DFT results

According to r2SCAN, rhombohedral H2 K7 La5 O10 (R-3m) has an atomic volume of 19 A^3/atom.
According to HSE06, Zn16PdHf15O48 (R3) has an atomic volume of 12 A^3/atom.
At the r2SCAN level, tetragonal As1 Sc1 Zr2 (P42/n) shows an atomic volume of 21 A^3/atom.
According to r2SCAN+rVV10, tetragonal Bi3 Mo15 Sn2 (P4/mmm) has an atomic volume of 19 A^3/atom.
According to r2SCAN, vimsite (CaB2O2(OH)4) has an atomic volume of 8 A^3/atom. In experiments on it, the volume is 8.18 Å³/atom (diffraction).
According to r2SCAN, orthorhombic Al2 Li1 N6 Ta1 W2 (Cmcm) has an atomic volume of 9 A^3/atom.
According to HSE06+D3, tetragonal Al1 P1 S3 Se1 (P-4) has an atomic volume of 22 A^3/atom.
According to r2SCAN, trigonal B2 C6 Ta7 (P-3m1) has an atomic volume of 11 A^3/atom.
At the PBEsol level, Hf2N2Te (I4/mmm) shows an atomic volume of 17 A^3/atom.
According to r2SCAN, 1T-CoSe2 has an atomic volume of 18 A^3/atom. In the lab, CoSe2 (Pa-3) shows a volume of 16.76 Å³/atom (diffraction).
According to PBEsol, cubic Be2 F7 Y1 (Pa-3) has an atomic volume of 17 A^3/atom.
At the r2SCAN level, rhombohedral As2 Cs1 Cu3 O8 Rb2 (R-3m) shows an atomic volume of 18 A^3/atom.
At the r2SCAN level, tetragonal Mn1 Sb2 (I4/mcm) shows an atomic volume of 22 A^3/atom.
According to r2SCAN+rVV10, Mg3Se2S (C2) has an atomic volume of 25 A^3/atom.
At the r2SCAN level, trigonal Cd3 Mg2 N4 Na2 Zr8 (P3m1) shows an atomic volume of 19 A^3/atom.
At the r2SCAN+rVV10 level, rhombohedral Al1 As1 Se6 Si3 (R3m) shows an atomic volume of 27 A^3/atom.
According to r2SCAN+rVV10, triclinic Bi1 K2 S1 Te1 (P-1) has an atomic volume of 37 A^3/atom.
At the r2SCAN+U level, rhombohedral Cu3 O4 V1 (R3c) shows an atomic volume of 12 A^3/atom.
At the r2SCAN+rVV10 level, hexagonal Ca1 Te1 (P63/mmc) shows an atomic volume of 39 A^3/atom. As measured, Ca1 Te1 (Fm-3m) has a volume of 31.93 Å³/atom (diffraction).
At the HSE06 level, monoclinic Ca5 Li1 O9 V3 (C2/m) shows an atomic volume of 12 A^3/atom.
At the r2SCAN+U level, Ca4Ni11FeO16 (R-3m) shows an atomic volume of 10 A^3/atom.
At the r2SCAN level, cubic As3 Ti4 (I-43d) shows an atomic volume of 16 A^3/atom.
According to r2SCAN, trigonal Al2 Cu2 Ge1 (P-3m1) has an atomic volume of 15 A^3/atom.
According to r2SCAN, tetragonal Ge1 N2 Sc2 (P4/nmm) (no spin) has an atomic volume of 14 A^3/atom.
At the PBEsol level, monoclinic N5 Sc3 Ti3 (C2/m) shows an atomic volume of 11 A^3/atom.
According to r2SCAN, cubic Ga4 Re24 Ti1 (I-43m) has an atomic volume of 15 A^3/atom.
At the r2SCAN+U level, Na4Mn11O24 (C2/m) shows an atomic volume of 12 A^3/atom.
At the r2SCAN level, RbScSnO4 (Pm) shows an atomic volume of 17 A^3/atom.
According to r2SCAN, Tb5ZrN6 (C2/m) has an atomic volume of 14 A^3/atom.
According to r2SCAN, hexagonal Be3 N3 Ta1 (P63/mmc) has an atomic volume of 8 A^3/atom.
According to r2SCAN, GaAlF6 (Fm-3m) has an atomic volume of 12 A^3/atom.
According to r2SCAN, tetragonal Bi4 La2 O21 Sn6 (I-42d) has an atomic volume of 14 A^3/atom.